At the LDA level, NiFe in Pm-3m shows a density of states within about 0.2 eV of the Fermi level of 1.582 states/eV per atom, a mean Fermi velocity of 2.472 10⁵ m/s, a spin polarisation near the Fermi level of -79.84 % and a largest spin moment on one atom of 2.592 μB. In the lab, Fe0.5Ni0.5 (alloy, Fm-3m) shows an ordered moment of 2.54 μB (single crystal, for Fe, 300 K, disordered, neutron scattering).
According to LDA, PbSrTi<sub>2</sub>O<sub>6</sub> in Fm-3m (remark: doubtful) has a hole mass (harmonic mean over directions) of 0.943 m_e.
According to PBE, HfWO<sub>5</sub> in Pmn2<sub>1</sub> (-3.6% strain applied along the [100] axis) has a volume of 14.3 Å³ per atom.
According to PBE, MnGa<sub>4</sub> in Im-3m has a largest spin moment on one atom of 1.131 μB. As measured, it has an ordered moment of 0.8 μB (cubic PtHg4 type, for Mn, 1.5 K, neutron powder diffraction).
According to PBEsol, LaAlO3 in Imma (-3% biaxial strain in the (001) plane) has a volume of 10.4 Å³ per atom. When unstrained LaAlO3 (Pm-3m) is measured, the volume is 11.08 Å³/atom (diffraction).
At the PBEsol level, HfTi<sub>2</sub>SiO<sub>8</sub> in Pm (uniaxial ε_[010] = +3%, ε<sub>⊥</sub> = 0) shows a mean electron effective mass of 1.19 electron masses.
According to PBEsol, Ge9Si in R3m (-2.4% biaxial strain in the (0001) plane) has an energy relative to the unstrained cell of 14.54 meV/atom and a mean in-plane stress, positive in tension of -4.539 GPa.
According to SevenNet-l3i5 (machine-learned potential), TiSn3S8 in R-3m has a volume of 23.5 Å³ per atom.
According to PBEsol, In<sub>2</sub>GaAl<sub>2</sub>As<sub>5</sub> in R3m (under biaxial strain of -3% in the (11-20) plane) has a calculated band gap of 0.22 eV.
At the PBEsol level, Mn6RuPtC2 in P4/mmm (remark: doubtful) shows a formation energy of -0.06 eV per atom.
According to PBE, NaLiCu<sub>2</sub>O<sub>4</sub> in P-1 (under biaxial strain of +0.5% in the (010) plane) has a volume of 11.1 Å³ per atom.
At the PBE level, La<sub>2</sub>FeAlO<sub>6</sub> in I4/m (under biaxial strain of +3% in the (110) plane) (remark: doubtful: the cells may be in different spin or electronic states, so their differences needn't come from the stated change) shows a density of 6.296 g/cm³, a mean distance to the nearest neighbour of 2.053 Å, a shortest distance from Fe to its first shell of neighbours of 2.005 Å, a longest distance from Fe to its first shell of neighbours of 2.077 Å and a strain normal to the (110) plane of -0.719 %.
At the PBEsol level, hexagonal La2O3 in P-3m1 (-0.75% uniaxial strain along [1-100]) shows a lowest optical phonon at the zone centre (negative if imaginary) of 103.7 cm⁻¹.
According to PBE+D3, Al3PAsSb in P3m1 has a transverse speed of sound in a polycrystal of 3.294 km/s and an elastic Debye temperature of 376.1 K.
According to PBEsol, Na<sub>2</sub>La<sub>2</sub>Si<sub>3</sub>O<sub>10</sub> in I4/mmm (under biaxial strain of -0.8% in the (001) plane) has a calculated smallest direct gap of 3.779 eV.
At the PBEsol level, PdPtGeSi in Pm shows a volume of 15.4 Å³ per atom.
According to LDA, Pb<sub>2</sub>SnTi<sub>3</sub>O<sub>9</sub> in P4/mmm (at p = 8 GPa) has a volume of 11.3 Å³ per atom.
According to PBE+D3(BJ), MgZnO<sub>2</sub> in R-3m (R-3m site ordering, fraction of unlike pairs = 25%) has a calculated band gap of 2.03 eV. Measurements on MgZnO2 (alloy, P63mc) find a band gap of 4.5 eV (film).
At the r²SCAN level, a sheet of CrOBr (on the lattice of CrOCl) shows an electron affinity of 4.49 eV.
According to PW91, Cd<sub>3</sub>PBi in Cmme (at p = 1 GPa) has a calculated band gap of 0.00 eV.
At the vdW-DF-cx level, orthorhombic CaBr<sub>2</sub> shows a calculated smallest direct gap of 4.512 eV.
At the PBEsol level, CaAgAs in P6<sub>3</sub>/mmc (+2% strain applied along the [11-20] axis) shows a volume of 21.8 Å³ per atom. In the lab, unstrained CaAgAs (P-62m) shows a volume of 21.32 Å³/atom (diffraction).
According to r2SCAN+D3(BJ)-ATM, CaCl<sub>2</sub> in R-3m has a calculated smallest direct gap of 6.275 eV. In the lab, CaCl2 (Pnnm) shows a band gap of 10.5 eV (single crystal, XPS and quantum yield).
According to PBEsol, YAlO<sub>3</sub> in R-3c (+1.5% strain applied along the [0001] axis) (remark: doubtful) has a lowest optical phonon at the zone centre (negative if imaginary) of -51.51 cm⁻¹.